First-principles data

formula & symmetry & measured & method & volume [Å³ per atom] \\
\hline
R-Nb2O5 & C2/m & volume 14.64 Å³/atom (diffraction) & MACE-MPA-0 (machine-learned potential) & 14.7 \\
ZrCuGaSe$_{3}$ & No. 63 & - & PBEsol & 20.6 \\
Lu$_{12}$AsPS$_{8}$ & No. 38 & - & r2SCAN & 20.4 \\
ordered AuCuAl$_{0.5}$In$_{1.5}$Te$_{4}$ & No. 5 & - & r2SCAN & 31.0 \\
ZrRu2SiGe & I4mm & - & PBEsol & 15.8 \\
Ti6Cu4In3Pb3 & Amm2 & - & HISS & 17.7 \\
Co$_{2}$Cu$_{2}$Ni & No. 12 & - & PET-OMat-S (machine-learned potential) & 11.2 \\
GaAl3N2P2 & P3m1 & - & PBEsol & 15.3 \\
La$_{2}$NiGaSi$_{2}$ & No. 44 & - & PBEsol & 20.8 \\
Li3MgRh4Zn4 & Cm & - & PET-MAD-S 1.6 (machine-learned potential) & 13.4 \\
rutile TiO$_{2}$ & No. 136 & volume 10.39 Å³/atom (diffraction) & rigid-ion Morse (force field) & 10.5 \\
Au$_{5}$Cu$_{2}$ & No. 15 & - & EAM (force field) & 15.0 \\
Sc$_{3}$NiCu$_{2}$ & No. 65 & - & PBEsol & 16.1 \\
hexagonal Gd$_{2}$O$_{3}$ & - & Gd2O3 (Ia-3): volume 15.70 Å³/atom (diffraction) & PET-OMat-S+D3(BJ) (machine-learned potential) & 14.1 \\
Ti3Ga2 & C2/m & - & PET-OMat-S (machine-learned potential) & 16.3 \\
Sc4Ir2Rh & R-3m & - & PBEsol & 18.1 \\